Calculated properties

Compound & Space group & System & lab value & Functional & Result \\
\hline
Mn$_2$FeCo & P4/mmm, no. 123 & +2% uniaxial strain along [001] & - & MACE-MPA-0 (machine-learned potential) & E$_{strained}$ − E$_{unstrained}$ 1.754 meV/atom; tension-positive uniaxial stress 2.269 GPa \\
scheelite-type AgTcO4 & I41/a & at 3 GPa & AgTcO4 (I41/a) at ambient pressure: volume = 13.84 Å³/atom (100 K, diffraction) & DFT (PBE) & average volume per atom 13.6 Å³/atom \\